First-principles data

In the lab, InAs (F-43m) shows a formation enthalpy of -0.31 eV/atom (298 K, thermochemical tables). Calculations on rock-salt InAs (Fm-3m, cubic) with r2SCAN yield an enthalpy of formation of -0.15 eV atom⁻¹. With r2SCAN+rVV10, we obtain for Na2GeS3 (P-1) an enthalpy of formation of -0.98 eV atom⁻¹. With r2SCAN+rVV10, we obtain for rhombohedral Ge3Te4 (R-3m, rhombohedral) an enthalpy of formation of -0.03 eV atom⁻¹. Calculations on tetragonal Mg3Ag4 (I4/mmm, tetragonal) with r2SCAN yield an enthalpy of formation of -0.18 eV atom⁻¹. Calculations on hexagonal HfMn6Ga2Sn4 (P6/mmm, hexagonal) with r2SCAN yield an enthalpy of formation of -0.15 eV atom⁻¹. Calculations on trigonal Ca2(CN2)F2 (P-3m1, trigonal) with r2SCAN+rVV10 yield an enthalpy of formation of -2.43 eV atom⁻¹. With r2SCAN, we obtain for monoclinic Zr3ON (C2/m, monoclinic) an enthalpy of formation of -1.87 eV atom⁻¹. Calculations on pyrite-type CdSe2 with r2SCAN+rVV10 yield an enthalpy of formation of -0.47 eV atom⁻¹. With HSE06, we obtain for monoclinic Cu2Ga2SeS3 (C2, monoclinic) an enthalpy of formation of -0.70 eV atom⁻¹. Calculations on cubic AgS2 (Pa-3, cubic) with r2SCAN+rVV10 yield an enthalpy of formation of -0.09 eV atom⁻¹. With r2SCAN, we obtain for rock-salt ScBi (Fm-3m) an enthalpy of formation of -0.84 eV atom⁻¹. With r2SCAN, we obtain for Hf2Pd3Hg (P4mm) an enthalpy of formation of -0.69 eV atom⁻¹.